First-principles data

At the GGA-PBE level, the (1 0 0) surface plane of Mn2HgS3 (space group Imm2, #44) (6.1 Å slab) shows a magnetic moment per atom of 1.65 μB/atom.
According to GGA-PBE, CoZn (space group P63/mmc) has a magnetic moment per atom of 0.67 μB/atom.
At the rev-vdW-DF2 level, a sheet of alpha-TiCl3 (space group R-3) (2 layers) shows a magnetic moment per atom of 0.25 μB/atom.
According to PBE+D3(BJ), a sheet of VSeTe (space group P-3m1, #164) (4 monolayers) has a magnetic moment per atom of 0.30 μB/atom.
According to DFT-LDA, Mn3ZnF8 (space group P2/m) has a magnetic moment per atom of 1.25 μB/atom.
At the GGA-PBEsol level, rock-salt HoN shows a magnetic moment per atom of 2.00 μB/atom. Experimentally, HoN (Fm-3m) has a saturation moment per atom of 4.6 μB (0 K).
According to GGA-PBE, the (110) surface of B2 CoTi (space group Pm-3m) (10.5 Å film) has a magnetic moment per atom of 0.16 μB/atom.
According to PBE+D3(BJ), a sheet of VSnS3Se (space group P2_1/m, #11) (2 monolayers) has a magnetic moment per atom of 0.14 μB/atom.
At the RPBE level, the (111) surface of FeSi2 (space group Fm-3m) (6.2 Å film) (remark: doubtful) shows a magnetic moment per atom of 0.00 μB/atom.
At the GGA-PBE level, the (1 0 0) surface plane of PtNi3 (space group C2/m, #12) (4.2 Å slab) shows a magnetic moment per atom of 0.66 μB/atom.
At the WC level, the (0001) surface of corundum-type V2O3 (space group R-3c) (9.6 Å film) shows a magnetic moment per atom of 0.62 μB/atom.
According to GGA-PBEsol, the (1 0 0) surface plane of rutile-type CrO2 (6.6 Å slab) has a magnetic moment per atom of 0.67 μB/atom.
According to r2SCAN meta-GGA, the (1 0 0) surface plane of CrNbO4 (space group I-4m2, #119) (7.7 Å slab) has a magnetic moment per atom of 0.50 μB/atom.
According to rev-vdW-DF2, a sheet of GeCrTe3 (space group R-3) (2 layers) has a magnetic moment per atom of 0.60 μB/atom.
According to GGA-PBEsol, the (001) surface of FeCo3 (space group C2/c) (6.1 Å film) has a magnetic moment per atom of 1.89 μB/atom.
According to HSE06 hybrid DFT, VCrP2Se8 (space group C2) has a magnetic moment per atom of 0.42 μB/atom.
According to revPBE, Cr2Te3 (space group R-3, #148) has a magnetic moment per atom of 1.21 μB/atom. Experimentally, Cr2Te3 (P-31c) has a net moment of 0.8 μB/atom (from magnetisation measurements).
At the vdW-DF-cx level, a sheet of MnCrAl2O4Cl4 (space group Fmm2, #42) (1-layer slab) shows a magnetic moment per atom of 0.58 μB/atom.
At the r2SCAN+rVV10 level, a sheet of TiCrI6 (space group R3, #146) (1-layer slab) shows a magnetic moment per atom of 0.50 μB/atom.
According to HSE03, Co2SiO4 (space group Fd-3m, #227) has a magnetic moment per atom of 0.86 μB/atom.
According to GGA-PBEsol, CoNi (space group P-6m2) has a magnetic moment per atom of 1.20 μB/atom. Experiment gives CoNi (Fm-3m) a saturation moment per atom of 1.2 μB (extrapolated to 0 K and infinite field, magnetic induction).
According to GGA-PBEsol, the (1 1 0) surface plane of L10 NiFe (3.5 Å slab) has a magnetic moment per atom of 1.79 μB/atom.
According to DFT-LDA, the (0 0 1) surface plane of Ni (6.9 Å slab) has a magnetic moment per atom of 0.69 μB/atom.
According to RPBE, Co2RhIr (space group Pmm2) has a magnetic moment per atom of 0.97 μB/atom.